Simulation summary

compound & symmetry & case & measured & method & remark & calculated Eg [eV] \\
\hline
Cu3P2Y (11-20) surface & No. 164 & thickness t = 5.9 Å & - & HSE06 & doubtful & 0.26 \\
Al2Ru (001) surface & No. 139 & thickness t = 8.4 Å & bulk Al2Ru (Fddd): band gap = 0.3 eV (polycrystal, 95% dense, Arrhenius fit of resistivity above 500 K) & AM05 & - & 0.00 \\
orthorhombic Pt3Si & - & - & - & HSE06 & - & 0.00 \\
ZrNAt & Pmmn & - & - & r2SCAN+rVV10 & - & 1.09 \\
As3CuGe2 & No. 44 & - & - & HISS+SOC & - & 0.00 \\
ZnCu4 & C2/m & - & - & PBEsol & - & 0.00 \\
BHfIr6Zr & No. 216 & - & - & mBEEF & - & 0.00 \\
YRuO3 & Pnma & (100) surface, 8.7 Å film & bulk YRuO3 (Pnma): band gap = 0.07 eV (temperature dependence of resistivity) & PBEsol+DMFT & - & 0.00 \\
ordered Cd0.8Hg0.2S0.8Se0.2 (010) surface & No. 8 & thickness t = 6.2 Å & - & r2SCAN+rVV10 & - & 1.83 \\
Cs2PbCl2Br2 & I4/mmm & (100) surface, 8.4 Å film & - & HSE06 & - & 3.61 \\
InAl5As6 & C2 & - & - & HSE06 & - & 2.12 \\
calcium fluorotitanate & - & thin film exposing the (001) face, approximately 8 Å thick, with Br on the outermost F sites & - & TASK & - & 3.53 \\
GeHf4N2P & No. 187 & - & - & r2SCAN+SOC & - & 0.00 \\
Au2NSr4 (001) surface & No. 139 & thickness t = 15.7 Å & - & HISS & - & 0.00 \\
Ag4CuAl3 & P2/m & - & - & HSEsol & - & 0.00 \\
NbTa4W (110) surface & No. 123 & thickness t = 4.6 Å & - & HISS+SOC & - & 0.00 \\
Ag2CuSnTe4 (100) surface & No. 121 & thickness t = 15.3 Å & - & HISS & - & 0.00 \\
F8Ni2Pt & No. 12 & - & - & r2SCAN+rVV10 & not the ground state & 2.04 \\
Ga4V2Zr (101) surface & No. 139 & thickness t = 4.0 Å & - & r2SCAN+D3(BJ)-ATM & - & 0.00 \\
ordered Ga0.2Al0.8N & No. 44 & - & - & RS-DDH & - & 4.83 \\
Ni4Si2Zr3 & No. 189 & - & - & HSE06 & - & 0.00 \\
Rh5Sc4Zr (101) surface & No. 123 & thickness t = 12.4 Å & - & HSE03 & - & 0.00 \\
MgRh2Al & P4/mmm & (110) surface, 10.6 Å film & - & r2SCAN+SOC & - & 0.00 \\
Cu2ZnSnSe4 & C2 & - & Cu2ZnSnSe4 (tetragonal, I-4): band gap = 1.0 eV & PBEsol+D3(BJ) & - & 0.00 \\